Pb2CdTeO6 (C2/c) | HSE06 hybrid DFT | computed minimum direct band gap: 3.82 eV
wurtzite-stannite Ag2HgGeS4 | r2SCAN meta-GGA | computed minimum direct band gap: 0.64 eV
AgHg2AlTe4 (I-42m) | HSE06 hybrid DFT | computed minimum direct band gap: 0.92 eV | computed band gap in the presence of spin-orbit coupling: 0.65 eV
SrGa2S4 (Cccm) | HSE06 hybrid DFT | computed minimum direct band gap: 3.94 eV | computed band gap in the presence of spin-orbit coupling: 3.84 eV; vs expt.: SrGa2S4 (orthorhombic, Fddd): band gap = 4.4 eV
Ba3CoO5 (Pnma) | HSE06 hybrid DFT | computed minimum direct band gap: 2.09 eV
YIr2O6 (P-31m) | HSE06 hybrid DFT | computed minimum direct band gap: 0.89 eV
TlHgSe (P21/c) | HSE06 hybrid DFT | computed minimum direct band gap: 1.38 eV | computed band gap in the presence of spin-orbit coupling: 1.14 eV
VSCl (C2/m) | HSE06+D3 | computed minimum direct band gap: 1.85 eV | calculated density: 3.42 g/cm³ | E_hull (compound itself excluded from the hull): 71 meV atom⁻¹
ErInTe2 (R-3m) | HSE06 hybrid DFT (remark: 4f levels left out) | computed minimum direct band gap: 1.49 eV | computed band gap in the presence of spin-orbit coupling: 0.32 eV
TlNbO4 (P2/c) | HSE06 hybrid DFT | computed minimum direct band gap: 3.68 eV
Hg3SbO4(BO3) (Pna2_1) | r2SCAN meta-GGA | computed minimum direct band gap: 1.00 eV
AgCuCdSiTe4 (I-4) | HSE06 hybrid DFT | computed minimum direct band gap: 1.43 eV | computed band gap in the presence of spin-orbit coupling: 1.22 eV
Dy3NSe3 (Pnma) | HSE06 hybrid DFT (remark: 4f levels left out) | computed minimum direct band gap: 1.90 eV
Ti(CO3)2 (R-3) | HSE06 hybrid DFT | computed minimum direct band gap: 4.22 eV
ZnInAlO4 (Cmcm) | PBE0 | computed minimum direct band gap: 4.26 eV | calculated density: 5.59 g/cm³ | E_hull (compound itself excluded from the hull): 94 meV atom⁻¹
Cu2SnSe2S (Cmc2_1) | HSE06 hybrid DFT | computed minimum direct band gap: 0.44 eV | computed band gap in the presence of spin-orbit coupling: 0.43 eV
ordered In0.5Ga0.5N (I-42d) | HSE06 hybrid DFT | computed minimum direct band gap: 1.53 eV | calculated density: 6.65 g/cm³ | E_hull (compound itself excluded from the hull): 73 meV atom⁻¹; vs expt.: In0.5Ga0.5N (alloy, wurtzite, P63mc): band gap = 1.75 eV (film, 295 K, optical absorption)
CuGa(SO4)2 (C2/m) | HSE06 hybrid DFT | computed minimum direct band gap: 4.29 eV | computed band gap in the presence of spin-orbit coupling: 4.10 eV | calculated density: 3.32 g/cm³ | E_hull (compound itself excluded from the hull): 21 meV atom⁻¹
GdO(NO3) (Aem2) | HSE06 hybrid DFT | computed minimum direct band gap: 4.82 eV
TiSn2O6 (P-421m) | HSE06 hybrid DFT | computed minimum direct band gap: 3.70 eV
NaAg3O2 (Ibam) | HSE06 hybrid DFT | computed minimum direct band gap: 1.78 eV
Mg2MnWO6 (R3) | PBE0 | computed minimum direct band gap: 4.20 eV | calculated density: 5.86 g/cm³ | E_hull (compound itself excluded from the hull): 16 meV atom⁻¹
Tl2Cu2Hf3Se8 (C2/m) | HSE06 hybrid DFT | computed minimum direct band gap: 1.41 eV
TlAsO3 (R-3) | rev-vdW-DF2 | computed minimum direct band gap: 2.46 eV
Be2SnGeAs4 (I-4) | HSE06 hybrid DFT | computed minimum direct band gap: 1.61 eV
tetragonal PbTiO3 (P4mm) | B3LYP | computed minimum direct band gap: 4.40 eV | calculated density: 6.97 g/cm³; vs expt.: density = 7.9 g/cm³ (single crystal)
Ba2UO2(PO4)2 (C2/m) | HSE06 hybrid DFT | computed minimum direct band gap: 4.25 eV
byströmite (MgSb2O6) | HSE06 hybrid DFT | computed minimum direct band gap: 3.17 eV; vs expt.: optical gap = 4.05 eV (the middle of three measurements from 3.86 to 4.3 eV, at an unstated temperature)
AgCuZnGeTe4 (I-4) | HSE06 hybrid DFT | computed minimum direct band gap: 0.42 eV | calculated density: 5.84 g/cm³ | E_hull (compound itself excluded from the hull): 20 meV atom⁻¹
Bi6MoO12 (R-3) | HSE06 hybrid DFT | computed minimum direct band gap: 3.15 eV | computed band gap in the presence of spin-orbit coupling: 2.60 eV | calculated density: 8.65 g/cm³ | E_hull (compound itself excluded from the hull): 45 meV atom⁻¹
RbVN2 (I-42d) | HSE06 hybrid DFT | computed minimum direct band gap: 1.54 eV
Hg4BeSe5 (I-4) | HSE06 hybrid DFT | computed minimum direct band gap: 0.62 eV | computed band gap in the presence of spin-orbit coupling: 0.50 eV